Computed values

DFT-PBEsol predicts that CrTaO<sub>4</sub> (chromium tantalate) [Cmmm, no. 65] has a unit cell dimension a of 6.448 Å, a b-axis lattice constant of 6.555 Å, a c-axis lattice parameter of 3.039 Å, a mass density of 7.678 g/cm3, a mean NN distance of 1.974 Å and a closest atom–atom distance of 1.969 Å.

DFT (LDA) predicts that the point defect V<sub>Rb</sub><sup>×</sup> (site 2 of 2) in Rb<sub>2</sub>Sn<sub>2</sub>O<sub>3</sub> [R-3m, no. 166] (28-atom cell, from the pure elements) (remark: doubtful: it includes the strain energy of another functional's geometry) has an energy of formation of 3.12 eV.

rev-vdW-DF2 gives a freestanding sheet of TlInAl<sub>2</sub>Br<sub>8</sub> [P-1, no. 2] (2 layers) an electron effective mass of 0.57 m_0.

DFT-PBE predicts that the point defect V<sub>N</sub><sup>×</sup> in HfWN<sub>2</sub> [P-6m2, no. 187] (36-atom cell, from the pure elements) has an energy of formation of 1.04 eV.

DFT-PBE predicts that In<sub>2</sub>SbAs [P-4m2, no. 115] has a K<sub>0</sub> of 42 GPa.

DFT-PBEsol predicts that the point defect N<sub>O</sub> (site 2 of 8) in HfTi<sub>3</sub>O<sub>8</sub> [Cm, no. 8] (6.25% N) has a net spin magnetic moment per cell of 1 Bohr magnetons and a maximum site-projected spin moment of 0.496 Bohr magnetons.

DFT (LDA) predicts that a HfMoCN(11-20) slab [P3m1, no. 156] (4.4 Å film) has a surface formation energy of 3.15 J/m2.

DFT-PBEsol gives CdZnS<sub>2</sub> [R3m, no. 160] a calculated bandgap of 1.27 eV.

DFT-PBEsol predicts that the point defect V<sub>Cr</sub><sup>×</sup> in CuAlCr<sub>4</sub>S<sub>8</sub> [I-4m2, no. 119] (28-atom cell) has a net spin magnetic moment per cell of 18 Bohr magnetons and a maximum site-projected spin moment of 2.847 Bohr magnetons.

DFT-PBE gives the point defect Cl<sub>Se</sub> (next to 1 Hf and 2 Ta) in a sheet of HfTaSe<sub>4</sub> (under -3% of biaxial strain in its plane, 6.25% Cl) a density of states N(E) averaged over approximately E<sub>F</sub> ± 0.4 eV of 0.286 states/eV per atom.

PBEsol+D3 predicts that wurtzite CdS [P63mc] has a volume of 24.4 Å^3/atom. Experimentally, it has a volume of 25.12 Å³/atom (diffraction).

DFT (r2SCAN) gives NbVCO [R3m, no. 160] a density of states N(E) averaged over approximately E<sub>F</sub> ± 0.2 eV of 0.431 states/eV per atom and a Fermi velocity averaged over the Fermi surface of 4.650 10⁵ m/s.

HSE06@PBE gives the (100) face of low cristobalite (silica) (10.1 Å film) an electron affinity (EA) of 4.18 eV. Measurements on SiO2 (amorphous) find an electron affinity of 0.9 eV (298 K).

WC predicts that the (110) surface of AlSb [F-43m] (15.2 Å film) has an ionization potential of 4.87 eV. Experiment gives it an ionisation energy of 5.22 eV ((110) face).

hybrid DFT (HSE06) gives a chalcopyrite copper indium diselenide(110) slab (8.2 Å film) an electron affinity (EA) of 4.10 eV. In the lab, CuInSe2 (I-42d) shows an electron affinity of 4.6 eV.

DFT-PBEsol predicts that the point defect Pb<sub>Cu</sub> (site 1 of 2) in Cu<sub>2</sub>InGaSe<sub>4</sub> [I-4, no. 82] (1 in 8) has a substitution energy of 1.47 eV.